First-principles data

[BEEF-vdW] CoGa2O4 [Imma]: μ_spin(Co) = 2.49 μ_B
[r2SCAN meta-GGA] CaMg2Bi2 [P-3m1]: volume = 30.0 A^3/atom [experiment: volume 29.76 Å³/atom (diffraction)]
[BEEF-vdW] hexagonal Ba₄Ge₃S₉Cl₂ [P6₃, No. 173]: E_f = -1.48 eV per atom
[r2SCAN+rVV10] orthorhombic Cs₂Hg₃S₄ [Ibam, No. 72]: E_coh = 2.54 eV per atom
[HSE06 hybrid DFT] schafarzikite (FeSb₂O₄): lattice parameter along the a axis = 8.712 Å, cell length c = 5.921 Å [experiment: a = 8.59, c = 5.92 Å (schafarzikite)]
[HSE06 hybrid DFT] cubic NdB₆ [Pm3̄m, No. 221], on the r2SCAN structure (remark: 4f levels left out): theoretical energy gap = 0.00 eV
[PBE+D3] vacancy-ordered double perovskite Rb2TeBr6 [Fm-3m]: volume = 34.8 A^3/atom
[revTPSS] NaMnF3 [Pnma]: B_0 = 60 GPa
[PBEsol, Reuss's bound at 300 K, on the crystal relaxed again in that] CuMnO2 [C2/m]: B_0 = 96 GPa [experiment: bulk modulus 116 GPa (monoclinic distorted delafossite, powder, synchrotron XRD in diamond anvil cell)]
[r2SCAN0] trigonal SrGe₂: lattice parameter along the a axis = 4.092 Å, cell length c = 5.192 Å [experiment: a = 4.104, c = 5.165 Å (diffraction)]
[optB86b-vdW] 1T-ZrSe₂ [P3̄m1, No. 164]: volume = 25.1 A^3/atom
[vdW-DF2] cubic Cs₂AgBiBr₆: lattice parameter along the a axis = 11.686 Å [experiment: a = 11.278 Å (cubic double perovskite, 300 K, neutron powder diffraction)]
[AM05] Os [P63/mmc]: lattice parameter along the a axis = 2.722 Å, cell length c = 4.300 Å [experiment: a = 2.735, c = 4.319 Å (hcp, 298 K)]
[RPBE] Mo3Sb7 [Im-3m]: μ_spin(Mo) = 0.00 μ_B
[revPBE] alpha-GaTe (remark: it relaxed far from the starting structure; the highest polar mode's): TO phonon wavenumber at the Brillouin zone centre = 256 1/cm
[BLYP, under hydrostatic pressure] geikielite (MgTiO₃) [R3̄, No. 148]: B_0 = 151 GPa [experiment: bulk modulus 161 GPa (single crystal, high-pressure single-crystal X-ray diffraction)]